Calculated properties

Ca2CuO2Cl2 (I4/mmm) by MACE-MPA-0 (machine-learned potential) => volume 17 Å3/atom [experimental value: volume = 15.99 Å³/atom (diffraction)]